Simulation summary

tetragonal Y2AuCu in P4/mmm, No. 123; r2SCAN; density of states within about 0.2 eV of the Fermi level 0.552 states/eV per atom; mean Fermi velocity 5.734 10⁵ m/s; Drude plasma energy (mean over directions) 5.016 eV; Drude plasma energy (in the basal plane) 4.838 eV; Drude plasma energy (along c) 5.353 eV; resistivity times mean free path, ρλ (mean over directions) 12.64 10⁻¹⁶ Ω m²
orthorhombic ordered CeZnAl2Si0.5Ge0.5 in Amm2, No. 38; PET-OMat-S (machine-learned potential); shear modulus (Hill average) 37.01 GPa; Young's modulus (Hill average) 95.24 GPa; Poisson's ratio (Hill average) 0.287; longitudinal speed of sound in a polycrystal 4.802 km/s; transverse speed of sound in a polycrystal 2.625 km/s; elastic Debye temperature 325.7 K
rhombohedral ordered In0.4Ga0.2Al0.4P in R3m, No. 160; PBEsol; mean electron effective mass 0.13 m_e
cubic Rb2SrOsO6 in Fm-3m, No. 225; vdW-DF3-opt2; volume 16.0 Å³/atom
orthorhombic vanadium disilicide in Fddd, No. 70; r2SCAN; volume 12.5 Å³/atom; vs experiment: VSi2 (P6422): volume = 12.82 Å³/atom (diffraction)
NaAcSbH in P-6m2, -1% uniaxial strain along [0001]; WC; calculated band gap 0.55 eV
YRu2GeSi in Fmm2; HISS+SOC; density of states within about 0.4 eV of the Fermi level 0.317 states/eV per atom
trigonal GaAl2P2As in P3m1, No. 156, pressurized to 1 GPa; PET-OMat-S (machine-learned potential); volume 21.5 Å³/atom